{"compound": "Mn₂IrSi₂", "space_group": "Pnnm, no. 58", "method": "PBE", "maximum site-projected spin moment [μ_B]": 2.980}
{"compound": "VPt₂Se₆", "space_group": "C2/m, no. 12", "method": "HSE06", "maximum site-projected spin moment [μ_B]": 1.849}
{"compound": "thortveitite-type manganous pyrophosphate", "method": "AM05", "maximum site-projected spin moment [μ_B]": 4.590}
{"compound": "elpasolite Rb₂KFeF₆", "method": "TASK", "maximum site-projected spin moment [μ_B]": 4.344}
{"compound": "GdPd₂P₂", "space_group": "I4/mmm, no. 139", "method": "PBE", "maximum site-projected spin moment [μ_B]": 6.898}
{"compound": "Rb₆NiO₄", "space_group": "P6₃mc, no. 186", "method": "r²SCAN", "maximum site-projected spin moment [μ_B]": 1.620}
{"compound": "ilmenite-type manganese metagermanate", "system": "-3.6% strain along the [0001] axis, no transverse cell relaxation", "method": "revTPSS", "maximum site-projected spin moment [μ_B]": 4.375, "observed": "unstrained MnGeO3 (R-3): ordered moment = 4.6 μB (for Mn, 4.2 K, time-of-flight neutron powder diffraction)"}
{"compound": "CuMnO2", "space_group": "P-1", "system": "at 2.5 GPa", "method": "LDA+U", "maximum site-projected spin moment [μ_B]": 3.715, "observed": "CuMnO2 (triclinic low-temperature crednerite (C-1 setting), P-1) at ambient pressure: ordered moment = 3.03 μB (for Mn, 4 K, neutron powder diffraction)"}
{"compound": "ScLaBiFeO₆", "space_group": "R3, no. 146", "system": "(0001)-plane biaxial strain: +0.8%", "method": "PBE", "maximum site-projected spin moment [μ_B]": 4.127}
{"compound": "MnSe", "space_group": "I-4m2", "system": "+2% biaxial strain in the (110) plane", "method": "PBEsol", "maximum site-projected spin moment [μ_B]": 3.789}
{"compound": "CeNO₄", "space_group": "Cmcm, no. 63", "system": "+1.5% uniaxial strain parallel to [100]", "method": "PBE", "maximum site-projected spin moment [μ_B]": 0.557, "strain energy [meV atom⁻¹]": 0.454, "uniaxial stress (tension positive) [GPa]": 0.789}
{"compound": "MnPbS2", "space_group": "C2/m", "method": "TPSS", "maximum site-projected spin moment [μ_B]": 4.272}
{"compound": "GdCdZn₁₀", "space_group": "Imma, no. 74", "method": "PBE+U", "maximum site-projected spin moment [μ_B]": 6.950}
{"compound": "nickel phosphorus triselenide (NiPSe₃)", "space_group": "R3, no. 146", "method": "LDA", "maximum site-projected spin moment [μ_B]": 0.883}
{"compound": "Hf3VS8", "space_group": "P-3m1", "system": "+2% biaxial strain in the (0001) plane", "method": "rVV10", "maximum site-projected spin moment [μ_B]": 1.196, "strain energy [meV atom⁻¹]": 7.603, "⟨σ∥⟩ (tension positive) [GPa]": 2.752}
{"compound": "Ba₂OsGaO₆", "space_group": "Fm3̄m, no. 225", "system": "at the lattice parameters of Sr₂OsGaO₆", "method": "HSEsol", "maximum site-projected spin moment [μ_B]": 1.362}